crystal	symmetry	case	method	result	experimental value
Ti8GaC4	I4/m	interstitial Te	r2SCAN meta-GGA	net cell magnetic moment change ΔM for one added Te atom 0.00 Bohr magnetons	-
(301)-oriented Ir4Ru surface	I4/m, No. 87	slab: large	r2SCAN meta-GGA	r²SCAN ΔE_ads(H) -0.849 eV	-
LiGaS2	I-42d	-	HSE06 hybrid DFT	theoretical min. direct gap 4.27 eV	LiGaS2 (orthorhombic Pna21): band gap 4.15 eV (single crystal, optical absorption)
α-quartz-type gallium arsenate	P3121, No. 152	-	HSE06 hybrid DFT	theoretical min. direct gap 5.49 eV; theoretical electronic band gap Eg with SOC included 5.41 eV	-
BaGeHgTe4	Ama2, No. 40	-	HSEsol	total magnetic moment per atom 0.00 μ_B/atom	-
La3Pt8Ga3	C2/m	-	r2SCAN meta-GGA	formation energy per atom -1.07 eV atom⁻¹	-
(110)-oriented Ge2O6Ti surface	C2/c, No. 15	-	r²SCAN+rVV10	surface energy per unit area 0.79 J m⁻²	-
CaNi2Si2	I4/mmm, No. 139	-	r2SCAN meta-GGA	crystal density 4.70 g/cm^3; E_hull (compound itself excluded from the hull) -40 meV/atom; atomisation energy per atom 4.79 eV atom⁻¹; density of states at the Fermi energy 0.54 per eV per atom	-